{"compound": "Li2RhGa", "space_group": "F-43m, #216", "method": "LDA", "mean atomic volume [Å³ per atom]": 12.6, "lab value": "volume = 13.72 Å³/atom (diffraction)"}
{"compound": "K3AuO", "space_group": "Pm-3m, #221", "system": "at 3 GPa", "method": "r²SCAN", "mean atomic volume [Å³ per atom]": 25.7, "lab value": "K3AuO (Pm-3m) at ambient pressure: volume = 28.78 Å³/atom (diffraction)"}
{"compound": "FeSeS", "space_group": "P2/m, #10", "system": "1 + 1 superlattice", "method": "PET-OMat-S (machine-learned potential)", "mean atomic volume [Å³ per atom]": 15.2}
{"compound": "hexagonal Na3Sb", "system": "-1% biaxial strain in the (0001) plane", "method": "rSCAN", "mean atomic volume [Å³ per atom]": 28.9, "lab value": "unstrained Na3Sb (P63/mmc): volume = 29.48 Å³/atom (diffraction)"}
{"compound": "ThCr2Si2-type LaCo2Si2", "method": "GGA-PBEsol", "mean atomic volume [Å³ per atom]": 15.6, "lab value": "volume = 16.27 Å³/atom (diffraction)"}
{"compound": "Al", "space_group": "Fm-3m", "system": "at 10 GPa", "method": "GGA-PBE", "mean atomic volume [Å³ per atom]": 14.9, "lab value": "Al (Fm-3m) at ambient pressure: volume = 16.60 Å³/atom (diffraction)"}
{"compound": "w-BN", "space_group": "P63mc, #186", "system": "-2.4% biaxial strain in the (10-10) plane", "method": "GGA-PBE", "mean atomic volume [Å³ per atom]": 5.7, "lab value": "unstrained BN (F-43m): volume = 5.91 Å³/atom (diffraction)"}
{"compound": "Ru", "method": "GFN1-xTB (tight binding)", "mean atomic volume [Å³ per atom]": 14.1, "lab value": "volume = 13.57 Å³/atom (diffraction)"}
{"compound": "wurtzite AlN", "space_group": "P63mc", "system": "at 10 GPa", "method": "GGA-PBEsol", "mean atomic volume [Å³ per atom]": 10.0, "lab value": "AlN (P63mc) at ambient pressure: volume = 10.43 Å³/atom (diffraction)"}
{"compound": "TlBiS2", "space_group": "R-3m, #166", "method": "PET-OMAD-S (machine-learned potential)", "mean atomic volume [Å³ per atom]": 26.1, "lab value": "volume = 26.59 Å³/atom (295 K, diffraction)"}
{"compound": "LiZnN", "space_group": "F-43m", "method": "PET-OMAD-S+D3(BJ) (machine-learned potential)", "mean atomic volume [Å³ per atom]": 9.2, "lab value": "volume = 9.67 Å³/atom (diffraction)"}
{"compound": "fluorite-type SrCl2", "method": "PBE+D3", "mean atomic volume [Å³ per atom]": 28.5, "lab value": "volume = 28.30 Å³/atom (diffraction)"}
{"compound": "wurtzite GeC", "space_group": "P63mc", "system": "at 4.5 GPa", "method": "GGA-PBEsol", "mean atomic volume [Å³ per atom]": 11.7}
{"compound": "NbAs", "space_group": "I41md, #109", "method": "MS2", "mean atomic volume [Å³ per atom]": 17.4, "lab value": "volume = 17.39 Å³/atom (diffraction)"}
{"compound": "3R-CaSi2", "space_group": "R-3m", "system": "at 1 GPa", "method": "GGA-PBE", "mean atomic volume [Å³ per atom]": 22.3, "lab value": "CaSi2 (P-3m1) at ambient pressure: volume = 22.25 Å³/atom (diffraction)"}
{"compound": "marcasite-type RuSb2", "space_group": "Pnnm, #58", "method": "GGA-PBE", "mean atomic volume [Å³ per atom]": 21.7, "lab value": "volume = 21.05 Å³/atom (diffraction)"}